{"compound": "half-Heusler TaIrGe", "method": "HSE06", "minimum vertical separation between the two lowest conduction bands near the CBM (HSE06, up to 5 eV) [eV]": 0.95}
{"compound": "TiGe7O16", "space_group": "Cmmm", "method": "r2SCAN", "r2SCAN phonon thermal conductivity in the a direction at 300 K from Boltzmann transport theory [W/(m·K)]": 22.03, "κ_lat,b (300 K, BTE, r2SCAN) [W/(m·K)]": 20.17, "phonon thermal conductivity along the c axis at 300 K from r2SCAN Boltzmann transport calculations [W/(m·K)]": 43.92, "κ-weighted median phonon MFP (r2SCAN, BTE, 300 K) [nm]": 57.3, "r2SCAN-BTE orientationally averaged lattice thermal conductivity at 300 K in the isotopically pure limit [W/(m·K)]": 29.73, "fractional four-phonon contribution to the inverse lifetime of heat-carrying phonons at 300 K from Boltzmann transport theory at the r2SCAN level [%]": 3.0}
{"compound": "KGeTaO5", "space_group": "Pna21", "method": "r2SCAN", "bulk elastic modulus [GPa]": 70}
{"compound": "MgMnSn", "space_group": "Pnma", "method": "r2SCAN", "bulk elastic modulus [GPa]": 57}
{"compound": "CdPt3O4", "space_group": "Pm-3n", "method": "r2SCAN", "ΔHf [eV per atom]": -0.63}
{"compound": "Tl2Mo4O13", "space_group": "P63", "method": "r²SCANh", "net magnetic moment μ [μB/atom]": 0.00}
{"compound": "PdAu2Po3Te3", "space_group": "P31m", "method": "r2SCAN", "V/N [Å^3/atom]": 27.2}
{"compound": "ordered Hg0.5Cd0.5S", "space_group": "I-42d", "system": "temperature: 300, grain: 50", "method": "Boltzmann equation in PET-MAD, on a structure that the potential relaxed and DFT didn't", "isotropic average of the lattice thermal conductivity κl at 300 K from MLP-based BTE calculations [W/(m·K)]": 0.65, "largest principal value of the lattice thermal conductivity tensor at 300 K (machine learning interatomic potential, phonon BTE) [W/(m·K)]": 0.71, "lattice thermal conductivity along the least conductive direction at 300 K (BTE, machine-learned potential) [W/(m·K)]": 0.62, "max-to-min anisotropy ratio of the phonon thermal conductivity at 300 K from BTE calculations with a machine-learned force field": 1.15, "κL,avg (300 K, isotopically pure, BTE, MLIP) [W/(m·K)]": 0.66, "mean relative phonon linewidth at 300 K (BTE, machine-learning potential) [%]": 6.77}
{"compound": "V2O5", "space_group": "P4/nmm", "method": "G0W0 from r²SCAN", "n-type Fermi surface complexity factor Nv*K* from G0W0": 4.1, "G₀W₀ conduction-band effective mass in the light-mass direction [m0]": 1.16, "assured electron Fermi-surface complexity factor Nv*K* at the G₀W₀ level": 2.3, "assured conduction-band density of states effective mass in the G0W0 approximation [m0]": 2.68}
{"compound": "YPtSbO6", "space_group": "P312", "method": "PBEsol", "modulus of rigidity (G) [GPa]": 69, "Young modulus [GPa]": 180}
{"compound": "Zr2Al5Si", "space_group": "C2/m", "system": "(111) face", "method": "r2SCAN", "surface energy per unit area [J m-2]": 1.70}
{"compound": "silicon diphosphide", "space_group": "Pnma", "method": "HSE06", "computed bandgap energy [eV]": 0.92, "measured": "SiP2 (phase not stated): band gap = 2.0 eV"}
{"compound": "Ni2MnS3", "space_group": "P-3m1", "method": "r2SCAN", "V/N [Å^3/atom]": 15.0}
{"compound": "Na5(CN2)2(N3)", "space_group": "I4/mmm", "method": "r²SCAN, of the electrons alone, at long wavelengths", "refractive index anisotropy (Δn)": 0.030, "refractive index": 1.641}
{"compound": "Cs4TlPb2BiO6", "space_group": "R3m", "method": "HSE06", "computed bandgap energy [eV]": 2.18}
{"compound": "TmHO", "space_group": "Pnma", "method": "r2SCAN", "ΔHf [eV per atom]": -2.56}
{"compound": "ordered Sr0.5Ca0.5N2", "space_group": "P4/mmm", "method": "r2SCAN", "modulus of rigidity (G) [GPa]": 23, "Young modulus [GPa]": 62}
{"compound": "Si2P2S", "space_group": "Cmc21", "method": "r²SCAN+rVV10", "net magnetic moment μ [μB/atom]": 0.00}
{"compound": "Ni2Te", "space_group": "Pnma", "method": "r2SCAN", "D_calc [g cm⁻³]": 8.98, "cohesion energy [eV per atom]": 3.91, "DOS at EF [per eV per atom]": 0.563}
{"compound": "Sn2GeAs2", "space_group": "R-3m", "method": "vdW-DF3-opt2", "V/N [Å^3/atom]": 24.0}
{"compound": "chrysoberyl-type beryllium chromite", "method": "r²SCAN+U", "D_calc [g cm⁻³]": 4.63, "E_compound − E_competing phases [meV per atom]": -15, "measured": "density = 4.42 g/cm³"}
{"compound": "CsRb3Ir4Ta4O24", "space_group": "P312", "method": "r2SCAN", "κ-weighted median phonon MFP (r2SCAN, BTE, 300 K) [nm]": 9.9, "fractional four-phonon contribution to the inverse lifetime of heat-carrying phonons at 300 K from Boltzmann transport theory at the r2SCAN level [%]": 16.4}
{"compound": "K2BaCu2O3", "space_group": "Amm2", "method": "r²SCAN+U", "V/N [Å^3/atom]": 19.4}
{"compound": "zinc germanium dinitride", "space_group": "I-42d", "system": "temperature: 300", "method": "Boltzmann equation in r²SCAN", "average lattice thermal conductivity at 300 K from the Boltzmann transport equation with r2SCAN [W/(m·K)]": 64.13, "lattice thermal conductivity along the least conductive direction at 300 K (BTE, r2SCAN) [W/(m·K)]": 61.56, "r2SCAN Boltzmann-transport lattice thermal conductivity anisotropy (highest/lowest direction) at 300 K": 1.13, "mean relative spectral width of the phonon modes at 300 K from Boltzmann transport theory at the r²SCAN level [%]": 0.65, "off-diagonal share of the lattice thermal conductivity at 300 K from r2SCAN Boltzmann transport [%]": 0.51}
{"compound": "Zr2Ta2O9", "space_group": "Pm", "method": "HSE06", "computed bandgap energy [eV]": 3.89}
{"compound": "lutetium monoselenide", "space_group": "P-6m2", "method": "PBEsol", "ΔHf [eV per atom]": -1.58}
{"compound": "Ga2GeAs2", "space_group": "Imm2", "system": "wavelength: 850, thickness: 800, diameter: 10, bias: 2.8, gap: HSE06, bands: hse06", "method": "a photodiode's simulation (drift-diffusion, with HSE06's gap and carriers and r²SCAN+rVV10's spectrum)", "photodiode f_3dB [GHz]": 87.02, "QE (λ = 850 nm) [%]": 82, "η × f_3dB [GHz]": 71.56, "saturation photocurrent density [A/cm²]": 35765.3}
{"compound": "RuOsB4", "space_group": "P-6m2", "method": "r2SCAN", "V/N [Å^3/atom]": 9.0}
{"compound": "layered α-lithium aluminium oxide", "system": "temperature: 300", "method": "r2SCAN", "phonon thermal conductivity along the c axis at 300 K from r2SCAN Boltzmann transport calculations [W/(m·K)]": 10.86, "measured": "LiAlO2 (P41212): thermal conductivity = 13.5 W/(m K) (300 K, experimental value quoted from Ortiz et al.)"}
{"compound": "Zr8Al4C11", "space_group": "P63/mmc", "method": "r2SCAN", "bulk elastic modulus [GPa]": 209}
{"compound": "NaY2Mg2AsS4", "space_group": "C2/m", "system": "carriers: holes", "method": "HSE06", "smallest eigenvalue of the HSE06 hole effective mass tensor [m0]": 0.18, "HSE06-calculated hole mass mh along the highest-mass direction [m0]": 4.52, "assured m*_DOS,h (HSE06) [m0]": 0.98, "valence band complexity factor Nv*K* from HSE06": 2.9, "assured hole complexity factor calculated with the HSE06 hybrid functional": 2.9, "smallest HSE06 direct gap between the top two valence bands near the band edge [eV]": 0.67}
{"compound": "NaC6", "space_group": "P2/m", "system": "spin-orbit: if heavy", "method": "isotropic Eliashberg theory in r²SCAN", "Tc (isotropic Migdal–Eliashberg) [K]": 33.9}